{"compound": "BaAlGeH", "space_group": "P3m1, #156", "method": "HSE06", "theoretical bandgap [eV]": 1.21}
{"compound": "MgMo₂O₄", "space_group": "Fd3̄m, #227", "system": "(211) surface plane", "method": "r2SCAN+U+rVV10", "remark": "may be polar", "specific surface energy [J/m^2]": 2.08}
{"compound": "TiGeO₄", "space_group": "Cmmm, #65", "method": "r2SCAN, harmonic", "r2SCAN-calculated lowest optical vibrational frequency at Γ (minus sign for imaginary modes) [cm^-1]": 117, "maximum Γ-point phonon frequency ω_max (r²SCAN, no non-analytic term correction) [cm^-1]": 826, "lowest cell-doubling phonon frequency (r2SCAN, negative if imaginary) [cm^-1]": 100, "r2SCAN most negative phonon frequency (0 if no imaginary modes) [cm^-1]": 0, "upper limit of the r2SCAN phonon spectrum [cm^-1]": 844, "average phonon frequency (r2SCAN) [cm^-1]": 417}
{"compound": "Er₄Zr₃O₁₂", "space_group": "P1̄, #2", "system": "native Er interstitial", "method": "the study of a defect in HSE06 (with r2SCAN's lattice and size correction)", "remark": "4f levels left out", "HSE06 donor ionization energy [eV]": 0.70, "HSE06 defect acceptor level above the VBM [eV]": 5.18, "HSE06 energy separation between the deepest defect level and the nearest band edge [eV]": 1.34}
{"compound": "YCu8Mn7O16", "space_group": "P-1", "method": "r2SCAN+U", "bulk modulus [GPa]": 124}
{"compound": "CuHg2AlSe4", "space_group": "I-4", "method": "the study of doping limits (r2SCAN+rVV10, against HSE06's band edges)", "EC − EF at the n-type doping limit [eV]": -0.02, "p-type Fermi level limit above Ev [eV]": 0.17, "larger of the n-type and p-type doping limits [eV]": 0.17}
{"compound": "orthorhombic Ca₂Sn", "system": "elements: metals", "method": "r²SCAN", "remark": "another defect is cheaper", "lowest antisite pair formation energy [eV]": 4.40}
{"compound": "V₃Si", "space_group": "P4₂/n, #86", "method": "r²SCAN", "elastic shear modulus [GPa]": 52, "Young's modulus [GPa]": 143, "experiment": "V3Si (Pm-3n): Young's modulus = 213 GPa (ultrasonic)"}
{"compound": "Cs₄SeCl₂", "space_group": "I4₁/amd, #141", "method": "r²SCAN", "optical dielectric constant calculated with r2SCAN": 2.80}
{"compound": "BaZn₂Sb₂", "space_group": "Pnma, #62", "system": "(101) surface plane", "method": "r2SCAN+rVV10", "specific surface energy [J/m^2]": 0.65}
{"compound": "tetradymite (Bi2Te2S)", "space_group": "R-3m", "system": "(0001) surface", "method": "r2SCAN+D4", "specific surface energy [J/m^2]": 0.12}
{"compound": "Ti₆CN₂", "space_group": "P4₂/mnm, #136", "system": "single copper impurity atom", "method": "r²SCAN", "solution energy of Cu [eV]": 2.51, "Cu dissolution enthalpy under solute-saturated conditions [eV]": 2.86, "V(cell with one Cu solute) − V(pristine cell) [Å3]": 12.4, "enthalpy of solution at saturation relative to that from the pure element [eV]": 0.35}
{"compound": "CsPrMnTe₃", "space_group": "Cmcm, #63", "method": "r2SCAN+rVV10", "volume per atom [Å³/atom]": 38.0}
{"compound": "Tb₃OsSi₃", "space_group": "C2/m, #12", "method": "r²SCAN", "volume per atom [Å³/atom]": 20.4}
{"compound": "Sr₃WO₆", "space_group": "R3̄, #148", "method": "HSE06", "theoretical bandgap [eV]": 4.77}
{"compound": "Fe6Sn23", "space_group": "Fm-3m", "method": "r²SCAN", "elastic shear modulus [GPa]": 24, "Young's modulus [GPa]": 63}
{"compound": "BiSbTe", "space_group": "Pnma, #62", "method": "r2SCAN+rVV10", "theoretical bandgap [eV]": 0.00}
{"compound": "MnAlSiO5", "space_group": "Pnma", "method": "r2SCAN+U", "elastic shear modulus [GPa]": 62, "Young's modulus [GPa]": 161}
{"compound": "ReSi₂₃O₄₈", "space_group": "P1, #1", "method": "HSE06", "theoretical bandgap [eV]": 2.37}
{"compound": "Tl₄V₂O₇", "space_group": "P3̄m1, #164", "system": "(0001) surface plane", "method": "r²SCAN", "ionization potential (IP) [eV]": 5.20}
{"compound": "MnSnI₄", "space_group": "C2/m, #12", "method": "r2SCAN+U", "bulk modulus [GPa]": 10}
{"compound": "Bi₂AsS₂", "space_group": "P1̄, #2", "system": "(001) surface plane", "method": "r2SCAN+rVV10", "semilocal ionisation potential IP = E_vac − EV [eV]": 5.89, "electron affinity χ from a semilocal functional [eV]": 5.16}
{"compound": "InPaO₄", "space_group": "I4₁/amd, #141", "method": "HSE06", "theoretical smallest direct band-gap energy Eg,dir [eV]": 3.98}
{"compound": "NbMo", "space_group": "Cmmm, #65", "system": "(001) surface plane", "method": "r²SCAN", "specific surface energy [J/m^2]": 2.76}
{"compound": "Cu₂SiTeSe₂", "space_group": "Imm2, #44", "system": "neutral vacant Cu site, Cu-rich conditions", "method": "r²SCAN", "E_f [eV]": -0.09}
{"compound": "stannite-type Cu₂HgGeS₄", "system": "(101) surface plane", "method": "r2SCAN+rVV10", "specific surface energy [J/m^2]": 0.61}
{"compound": "ZrNb", "space_group": "P4/nmm", "method": "r²SCAN", "density [g/cm3]": 7.43, "energy relative to the most stable decomposition products [meV/atom]": 55, "E_coh per atom [eV/atom]": 6.01, "Fermi-level density of states [per eV per atom]": 1.38}
{"compound": "K₂CuVSe₄", "space_group": "Fddd, #70", "method": "DD-r2SCANH with spin-orbit coupling", "theoretical bandgap [eV]": 2.35}
{"compound": "RbTmBr₄", "space_group": "C2/c, #15", "system": "(010) surface plane", "method": "r2SCAN+rVV10", "specific surface energy [J/m^2]": 0.16}
{"compound": "MgCdSeS", "space_group": "P3m1", "method": "HSE06", "theoretical smallest direct band-gap energy Eg,dir [eV]": 2.39}
{"compound": "Mo₂AlGe₃", "space_group": "P3₂12, #153", "system": "(112̄0) surface plane", "method": "r²SCAN", "work function [eV]": 4.32}
{"compound": "La₁₆Pd₁₅GeSb₃₂", "space_group": "I4̄2m, #121", "method": "r2SCAN+rVV10", "magnetic moment per atom [μB per atom]": 0.00}